Calculated properties

ScAlB4 [P6/mmm] by DFT-PBEsol -> mean atomic volume 9 Å^3/atom
orthorhombic InTeCl [Pnma] by HSE06+D3 -> mean atomic volume 31 Å^3/atom
orthorhombic AuBa₂ [Pnma] by DFT (r2SCAN) -> mean atomic volume 40 Å^3/atom
monoclinic CuTl₃O₂ [C2/c] by BEEF-vdW -> mean atomic volume 25 Å^3/atom
monoclinic RhMg₂Sr₂ [P2₁/m] by DFT (r2SCAN) -> mean atomic volume 32 Å^3/atom
rhombohedral LiBiC₂O₆ [R3̄] by DFT (r2SCAN) -> mean atomic volume 11 Å^3/atom
orthorhombic CaCl₂ [Pnnm] by r2SCAN+rVV10 -> mean atomic volume 27 Å^3/atom [measured: volume 28.09 Å³/atom (diffraction)]
orthorhombic InAgAu₂ [Pmmn] by DFT (r2SCAN) -> mean atomic volume 18 Å^3/atom
orthorhombic Au₂ZnBr₃Cl [Ima2] by r2SCAN+rVV10 -> mean atomic volume 28 Å^3/atom
ilmenite NaBiO3 [R-3] by DFT (r2SCAN) -> mean atomic volume 14 Å^3/atom [measured: volume 14.30 Å³/atom (diffraction)]
tetragonal TaGeSb [P4/nmm] by DFT (r2SCAN) -> mean atomic volume 19 Å^3/atom
hexagonal GeSb₂Te₄ by r2SCAN+D4 -> mean atomic volume 31 Å^3/atom
hexagonal AlInO₃ [P6₃/mmc] by hybrid DFT (HSE06) -> mean atomic volume 11 Å^3/atom
LuZnAsO [R-3m] by DFT (r2SCAN) -> mean atomic volume 17 Å^3/atom
orthorhombic PdCaBa [Pnma] by DFT (r2SCAN) -> mean atomic volume 32 Å^3/atom
trigonal KSbF₆ [P312] by DFT-PBEsol -> mean atomic volume 20 Å^3/atom
trigonal Ir₄Rh₄Mg [P3̄m1] by DFT (r2SCAN) -> mean atomic volume 14 Å^3/atom
rhombohedral ScGeO₂N [R3m] by r2SCAN+rVV10 -> mean atomic volume 11 Å^3/atom
tetragonal ZnKI [P4/nmm] by hybrid DFT (HSE06) -> mean atomic volume 53 Å^3/atom
monoclinic CrAlLi₆O₄F₄ [P2/m] by r2SCAN+U -> mean atomic volume 8 Å^3/atom
cubic PbTlMg₂ [Fm3̄m] by DFT (r2SCAN) -> mean atomic volume 25 Å^3/atom
triclinic Li₂SO₄·H₂O [P1] by DFT (r2SCAN) -> mean atomic volume 10 Å^3/atom [measured: Li2H2SO5 (P21): volume 10.33 Å³/atom (diffraction)]
monoclinic BiKO₂ [C2/c] by hybrid DFT (HSE06) -> mean atomic volume 20 Å^3/atom [measured: volume 18.92 Å³/atom (diffraction)]
NaAsS2 [P21/c] by DFT (r2SCAN) -> mean atomic volume 24 Å^3/atom [measured: volume 23.00 Å³/atom (diffraction)]